First-principles data

We ran BLYP on heptachromium tricarbide [Pnma] and found that its E_form is -0.01 eV per atom. Measurements on it find a formation enthalpy of -149.2 kJ/mol (298 K, adiabatic oxygen combustion calorimetry).

We ran LAK on TmZn [Pm-3m] and found that its E_form is -0.36 eV per atom.

We ran MS2 on Bi2Ge3O9 [P63/m] and found that its E_form is -1.57 eV per atom.

When LaNi [Cmcm] is calculated with PBE, the E_form is -0.32 eV per atom. Experiment gives it a formation enthalpy of -49.6 kJ/mol (298 K, high temperature calorimetry).

When Cs2W3O9(TeO3) [P63] is calculated with optB86b-vdW, the E_form is -2.18 eV per atom.

When vanadium oxymonochloride [Pmmn] is calculated with BLYP (remark: it relaxed far from the starting structure), the E_form is -1.93 eV per atom. Experimentally, it has a formation enthalpy of -2.1 eV/atom (orthorhombic).

When cotunnite-type calcium dihydride [Pnma] is calculated with BEEF-vdW, the E_form is -0.58 eV per atom. Experimentally, it has a formation enthalpy of -186.2 kJ/mol (298 K).

We ran HSE06 on SrSn2Se4 [Fdd2] (remark: it relaxed far from the starting structure) and found that its E_form is -0.92 eV per atom.